First-principles data

We ran DFT-LDA on NbWTe4 (P-6m2) (-1% biaxial strain in the (0001) plane) and found that its DOS near EF (about ±0.2 eV) is 0.585 states/eV per atom. We ran DFT (PBE) on PbGe (F-43m) and found that its DOS near EF (about ±0.2 eV) is 0.192 states/eV per atom and its avg. Fermi velocity vF is 7.831 10⁵ m/s. We ran DFT (PBEsol) on L10 NiFe (P4/mmm) (-1.6% uniaxial strain along [001]) and found that its DOS near EF (about ±0.2 eV) is 0.635 states/eV per atom, its avg. Fermi velocity vF is 4.541 10⁵ m/s, its spin polarization around the Fermi energy is -35.43 %, its maximum atom-resolved spin moment is 2.540 Bohr magnetons, its total energy per atom referenced to zero strain is 1.892 meV per atom and its uniaxial stress (+ tensile, − compressive) is -3.476 GPa. In experiments on unstrained NiFe (alloy, Fm-3m), the ordered moment is 2.6 μB (for Fe, neutron diffuse scattering). When AgCuPdBi (F-43m) is calculated with DFT (r2SCAN), the DOS near EF (about ±0.2 eV) is 0.276 states/eV per atom and the avg. Fermi velocity vF is 8.143 10⁵ m/s. When CdGePAs (R3m) is calculated with DFT (PBE), the DOS near EF (about ±0.2 eV) is 0.346 states/eV per atom. We ran r²SCAN+D3(BJ) on InB2N2Sb (P3m1) (under an applied pressure of 6 GPa) and found that its DOS near EF (about ±0.2 eV) is 0.121 states/eV per atom. When KAlTe2 (P3m1) (in the unit cell of AgAlTe2) is calculated with BLYP (remark: doubtful), the DOS near EF (about ±0.2 eV) is 0.279 states/eV per atom. We ran DFT-LDA on RuCoAl2 (P4/mmm) (biaxially strained by -2.4% in the (001) plane, cell otherwise fixed) and found that its DOS near EF (about ±0.2 eV) is 0.535 states/eV per atom and its avg. Fermi velocity vF is 4.079 10⁵ m/s. When CoAuInBi (Pmn21) (+1.5% shear strain between [001] and [010]) is calculated with DFT (r2SCAN), the DOS near EF (about ±0.2 eV) is 0.550 states/eV per atom, the total energy per atom referenced to zero strain is 0.479 meV per atom and the shear component of the stress tensor is 0.508 GPa. When ordered Ta0.5Nb0.5P (Pmm2) is calculated with DFT (PBEsol), the DOS near EF (about ±0.2 eV) is 0.180 states/eV per atom. When AuAgIn (F-43m) is calculated with DFT (PBEsol), the DOS near EF (about ±0.2 eV) is 0.390 states/eV per atom, the unscreened plasma energy averaged over polarisation directions is 8.084 eV and the orientationally averaged ρλ figure of merit is 9.127 10⁻¹⁶ Ω m². When LiCuBi2S6 (R3) (-1.2% biaxial strain in the (0001) plane) is calculated with revPBE, the DOS near EF (about ±0.2 eV) is 0.688 states/eV per atom. When ScNbSn4 (I422) ((110) in-plane biaxial strain of -1.5%) is calculated with DFT (PBEsol), the DOS near EF (about ±0.2 eV) is 0.747 states/eV per atom, the total energy per atom referenced to zero strain is 5.150 meV per atom and the mean in-plane normal stress in the tension-positive convention is -2.421 GPa. We ran vdW-DF on Fe4CoPtNi2 (P4/mmm) and found that its DOS near EF (about ±0.2 eV) is 0.856 states/eV per atom, its spin polarization around the Fermi energy is -34.33 % and its maximum atom-resolved spin moment is 2.642 Bohr magnetons. We ran DFT (r2SCAN) on Ge5Si2C (P3m1) ((0001) in-plane biaxial strain of +1%) and found that its DOS near EF (about ±0.2 eV) is 0.058 states/eV per atom. We ran DFT (PBE) on Nb3Ga (Pm-3m) (on the lattice of Nb3Si) (remark: doubtful: the k-mesh, or the interpolation on it, may be too coarse) and found that its DOS near EF (about ±0.2 eV) is 1.105 states/eV per atom and its avg. Fermi velocity vF is 3.441 10⁵ m/s. We ran DFT (PBEsol) on Pb2ZrNbO6 (P4/mmm) ([110] axis strained uniaxially by +1.5%) and found that its DOS near EF (about ±0.2 eV) is 0.329 states/eV per atom, its total energy per atom referenced to zero strain is 1.388 meV per atom and its uniaxial stress (+ tensile, − compressive) is 2.202 GPa. When Ga4Sb3Bi (P-43m) ((001) in-plane biaxial strain of +1.6%) is calculated with DFT (PBE), the DOS near EF (about ±0.2 eV) is 0.029 states/eV per atom, the total energy per atom referenced to zero strain is 3.099 meV per atom and the mean in-plane normal stress in the tension-positive convention is 1.058 GPa. We ran vdW-DF-cx on Pb3CGe2 (I-4m2) and found that its DOS near EF (about ±0.2 eV) is 0.321 states/eV per atom. When HfTe2 (hafnium ditelluride) (P-3m1) is calculated with LDA (VWN), the DOS near EF (about ±0.2 eV) is 0.312 states/eV per atom and the avg. Fermi velocity vF is 5.248 10⁵ m/s. We ran WC on ordered Hf0.5Ti0.5N (P4/mmm) ((100) in-plane biaxial strain of +1%) and found that its DOS near EF (about ±0.2 eV) is 0.403 states/eV per atom and its avg. Fermi velocity vF is 7.461 10⁵ m/s. We ran SCAN on VTiCN (R3m) and found that its DOS near EF (about ±0.2 eV) is 0.395 states/eV per atom and its avg. Fermi velocity vF is 4.537 10⁵ m/s. We ran LAK on MnP (manganese phosphide) (P63/mmc) and found that its DOS near EF (about ±0.2 eV) is 0.479 states/eV per atom, its avg. Fermi velocity vF is 4.527 10⁵ m/s, its spin polarization around the Fermi energy is -38.21 % and its maximum atom-resolved spin moment is 2.971 Bohr magnetons. In experiments on MnP (Pnma), the ordered moment is 1.29 μB (for Mn). We ran RPBE on SrMnCoAs2 (I-4m2) (-1.6% biaxial strain in the (001) plane) (remark: doubtful) and found that its DOS near EF (about ±0.2 eV) is 0.668 states/eV per atom, its spin polarization around the Fermi energy is -23.97 % and its maximum atom-resolved spin moment is 2.216 Bohr magnetons.